Computed values

compound; symmetry; case; experimental value; functional; remark; result
Ti4TaV3Mn2; Amm2; -; -; MACE-MPA-0 (machine-learned potential); -; enthalpy of formation -0.1 eV atom⁻¹
LaAl4; I4/mmm; -; -; GGA-PBEsol; -; "elastic modulus C33 124.2 GPa; elastic modulus C44 29.27 GPa; polycrystalline Poisson's ratio ν (Hill average) 0.323; longitudinal sound speed in the polycrystalline material 5.388 km/s; polycrystalline shear wave velocity 2.758 km/s; θD from elastic constants 334.7 K"
SrCO3; R3m; -; -; r2SCAN meta-GGA; -; electron band mass 0.88 m_e
Ti3Pt3Sn2Si; P3m1; -; -; r2SCAN meta-GGA; -; average volume per atom 19 A^3/atom
ZrTa2W3; P2/m; in the unit cell of TiTa2W3; -; r2SCAN meta-GGA; -; "λ 0.744; electronic mean free path at T = 300 K 5.215 nm"
ScCu5; P6/mmm; -; -; r2SCAN meta-GGA; -; c-axis resistivity–mean free path product 6.051 10⁻¹⁶ Ω m²
YScCu2O2S2; P4mm; -; -; r2SCAN+D3(BJ)-ATM; -; average volume per atom 14 A^3/atom
Cr2Pt4NiPd; I4/mmm; -; -; HSE06 hybrid DFT; -; calculated energy band gap 0.0 eV
Zr3ZnPtNiAl3; P-6; -; -; MACE-MPA-0 (machine-learned potential); -; softest optical mode frequency at q = 0 (negative if unstable) 101.7 cm^-1
KLi2SbS4; I-42m; sheared by +1.5% between the [110] and [001] axes; -; GGA-PBEsol; -; "strain energy 0.241 meV atom⁻¹; stress in shear 0.221 GPa"
α-GeTe; R3m; +0.75% shear strain between [0001] and [1-100]; -; optB88-vdW; -; softest optical mode frequency at q = 0 (negative if unstable) 96.74 cm^-1
CoNiAg4; P4/mmm; in the unit cell of CoNiCu4; -; TM; -; magnetic moment per atom 0.2 μ_B/atom
RhCu2; Fd-3m; -; -; MS2; -; "density of states within about 0.2 eV of the Fermi energy 0.888 states/eV per atom; spin polarisation in the vicinity of the Fermi level -55.76 %; maximum site-projected spin moment 0.562 μB"
Cd5SSe3Te; R3m; -; -; GGA-PBEsol; -; softest optical mode frequency at q = 0 (negative if unstable) 21.66 cm^-1
Ba2Sn3O8; C2/m; -; -; HSE06 hybrid DFT; without LO-TO splitting; top zone-centre optical mode 629 cm^-1
PdSnTe2; R-3m; -; -; WC; -; "density of states within about 0.2 eV of the Fermi energy 0.558 states/eV per atom; average vF 8.248 10⁵ m/s"
InAl2GaAsP3; Pm; -; -; revPBE0; -; calculated minimum direct band gap 2.748 eV
Mg2HgZn2Te5; R3m; -; -; PET-OMat-S (machine-learned potential); -; "elastic modulus C44 12.40 GPa; polycrystalline Poisson's ratio ν (Hill average) 0.324; longitudinal sound speed in the polycrystalline material 3.298 km/s; polycrystalline shear wave velocity 1.684 km/s; θD from elastic constants 175.2 K"
Ag2O3; Fdd2; +1.5% uniaxial deformation along [001]; unstrained Ag2O3 (Fdd2): volume 12.36 Å³/atom (diffraction); vdW-DF2; -; average volume per atom 14 A^3/atom
KLiNb2O6; R3m; -; -; AM05; -; "average ε∞ 5.164; direction-averaged n(0) 2.272; Δn (ne − no) -0.146"
SrZn2O3; Cmmm; -; -; r2SCAN meta-GGA; -; electron band mass 0.35 m_e
Mg4ZnO5; R-3m; -; -; GGA-PBEsol; without LO-TO splitting; top zone-centre optical mode 661 cm^-1
SrSn2N2; R-3m; -; -; SevenNet-l3i5+D3(BJ) (machine-learned potential); doubtful: it relaxed to a cell whose proportions differ from the given one's by over 8%; softest optical mode frequency at q = 0 (negative if unstable) 57.72 cm^-1
ZnGeO3 ilmenite; -; ε_biax = -1.5% in the (11-20) plane; -; r2SCAN meta-GGA; without LO-TO splitting; top zone-centre optical mode 730 cm^-1